Simulation summary

## B2 TaW
PET-MAD-S 1.6 (machine-learned potential) results
volume: 16.9 Å³/atom

## TaTiV2O8 [Cm, #8]
HSE results
largest spin moment on one atom: 1.347 μB

## SiGe [Ama2, #40], uniaxial strain ∥ [010]: -1%
GFN1-xTB (tight binding) results
calculated smallest direct gap: 0.261 eV

## Mo5Ge3 [I4/mcm, #140], biaxially strained by +1.6% in the (001) plane
GGA-PBEsol results
density of states within about 0.4 eV of the Fermi level: 0.678 states/eV per atom

## Hf2ZrNbO8 [P-4m2, #115], uniaxial strain ∥ [110]: +0.75%
GGA-PBE results
remark: doubtful: the average over energy may be far from the value at the Fermi level itself, and can even change the other way
density of states within about 0.4 eV of the Fermi level: 0.261 states/eV per atom

## NiAs-type MoN, (10-10) plane strained biaxially by -2.4%, remaining dimensions unchanged
GGA-PBEsol results
mean distance to the nearest neighbour: 2.122 Å
shortest distance from Mo to its first shell of neighbours: 2.122 Å
longest distance from Mo to its first shell of neighbours: 2.125 Å

## full-Heusler MnPd2Sb, uniaxial strain ∥ [001]: +1.6%
DFT-LDA results
density of states within about 0.2 eV of the Fermi level: 0.450 states/eV per atom
mean Fermi velocity: 5.202 10⁵ m/s
spin polarisation near the Fermi level: -15.86 %
largest spin moment on one atom: 3.853 μB
experimental value: unstrained MnPd2Sb (Fm-3m): ordered moment = 4.4 μB (for Mn, magnetic and neutron diffraction study)

## Al2CTe [R3m], +3% shear strain between [1-100] and [0001]
rev-vdW-DF2 results
lowest optical phonon at the zone centre (negative if imaginary): 109.6 cm⁻¹

## Ba2SbTaO6 [Fm-3m, #225]
DFT-LDA results
energy of formation: -2.84 eV/atom

## In2GaAlS6 [P-6m2]
HSE06@PBE results
calculated band gap: 1.31 eV

## Li2TaNbS6 [R3, #146], biaxially strained by -1% in the (0001) plane
GGA-PBE results
hole mass (harmonic mean over directions): 0.687 m_e
energy relative to the unstrained cell: 1.263 meV/atom
mean in-plane stress, positive in tension: -0.962 GPa

## Si2GeSn [P3m1, #156]
GGA-PBE results
lattice constant a: 4.063 Å
lattice constant c: 13.72 Å
density: 4.191 g/cm³
mean distance to the nearest neighbour: 2.485 Å